Simulation summary

Task: estimate the PBE+D3 result for PbCa2O4 (010) in Pbam (9.9 Å slab).
Answer: theoretical E_gap 1.57 eV
In experiments on bulk PbCa2O4 (orthorhombic, Pbam), the band gap is 2.94 eV (powder).

Q: What does HSEsol give for the (11-20) surface of GaAlNP in R3m (3.5 Å film)?
A: The theoretical E_gap is 3.37 eV.

Q: What does PBE+D4 give for Al2GaNP2 in P3m1?
A: The theoretical E_gap is 0.00 eV.

Q: What does HSE06@PBE give for monoclinic NaOH (010) (8.4 Å slab)?
A: The theoretical E_gap is 4.28 eV.

Q: What does mBJ give for MgGeO3 in C2/m?
A: The theoretical E_gap is 4.27 eV.
When MgGeO3 (Pbca) is measured, the optical gap is 5.68 eV (polycrystal, 295 K, diffuse reflectance).

Q: What does AM05 give for 2H-AlP (10-10) (6.7 Å slab)?
A: The theoretical E_gap is 1.80 eV.
In the lab, bulk AlP (F-43m) shows a band gap of 2.42 eV (298 K).

Q: What does HSE06@PBE give for ZnGeO3 in C2/c?
A: The theoretical E_gap is 3.85 eV.

Task: estimate the LDA result for W2MoNbS3Se5 in Pm.
Answer: theoretical E_gap 0.00 eV

Q: What does r²SCAN give for NiBaS2 (100) in P4/nmm (6.6 Å slab)?
A: The theoretical E_gap is 0.00 eV.

Q: What does PBE give for O3-CrKS2 (11-20) (5.4 Å slab) (remark: doubtful: the gap is so narrow that the bands may be crossed or inverted)?
A: The theoretical E_gap is 0.11 eV.

Q: What does PBEsol give for Al6Ni (11-20) in R-3m (5.6 Å slab)?
A: The theoretical E_gap is 0.00 eV.

Q: What does WC give for SnS2 (110) in I-42d (9.7 Å slab)?
A: The theoretical E_gap is 1.37 eV.
As measured, bulk SnS2 (P-3m1) has a band gap of 2.34 eV (indirect absorption edge at 5-300 K).